First-principles data

When ordered PbS₀.₅Se₀.₅ (space group R3̄m, rhombohedral) is calculated with LDA, the atomic volume is 26 Å3/atom.
We ran GGA-PBE on 4H-Au (space group P63/mmc) and found that its atomic volume is 18 Å3/atom. Measurements on Au (Fm-3m) find a volume of 16.88 Å³/atom (293 K, diffraction).
When TiO₂-B is calculated with GFN1-xTB (tight binding), the atomic volume is 11 Å3/atom. In experiments on TiO2 (P42/mnm), the volume is 10.38 Å³/atom (diffraction).
We ran PET-MAD-S 1.6 (machine-learned potential) on ordered AlP₀.₂₅As₀.₇₅ (space group R3m, rhombohedral) (-1.5% isotropic strain within the (0001) plane) and found that its atomic volume is 22 Å3/atom.
We ran CHGNet 0.3.0 (machine-learned potential) on Sr2RuO2S2 (space group I4/mmm) (-1.5% biaxial strain in the (110) plane) and found that its atomic volume is 18 Å3/atom.
When FeTaO₂Se₂ (space group P2/m, monoclinic) is calculated with PET-OMat-S (machine-learned potential), the atomic volume is 17 Å3/atom.
We ran rigid-ion Morse (force field) on GeSi2O6 (space group C222) (+1% uniaxial strain along [100]) and found that its atomic volume is 15 Å3/atom.
We ran GFN1-xTB (tight binding) on ordered In₀.₅Ga₀.₅N (space group R3m, rhombohedral) (uniaxially strained by +1% along [0001]) and found that its atomic volume is 15 Å3/atom.
When Ta₃AlC₂ MAX phase (-1.2% isotropic strain within the (101̄0) plane) is calculated with GGA-PBE, the atomic volume is 13 Å3/atom. When unstrained Ta3AlC2 (P63/mmc) is measured, the volume is 13.18 Å³/atom (293 K, diffraction).
We ran PET-OMat-S (machine-learned potential) on Ge5C3 (space group P3m1) and found that its atomic volume is 15 Å3/atom.
When HgBe₅Te₆ (space group Cm, monoclinic) is calculated with PET-MAD-S 1.6 (machine-learned potential), the atomic volume is 24 Å3/atom.
We ran r²SCAN on Sn2GeSe3 (space group P-3m1) and found that its atomic volume is 25 Å3/atom.
When ordered GeS₀.₂₅Se₀.₅Te₀.₂₅ (space group Pm, monoclinic) (uniaxially strained by +2% along [100]) is calculated with rev-vdW-DF2, the atomic volume is 24 Å3/atom.
When GeTeO₄ (space group Cmmm, orthorhombic) (at a pressure of 15 GPa) is calculated with GGA-PBE, the atomic volume is 12 Å3/atom.
When HfSnSe4 (space group I41/a) is calculated with GGA-PBEsol, the atomic volume is 24 Å3/atom.
We ran PBE+U on Tb₂GdNi₉In₆ (space group P6̄2m, hexagonal) and found that its atomic volume is 18 Å3/atom.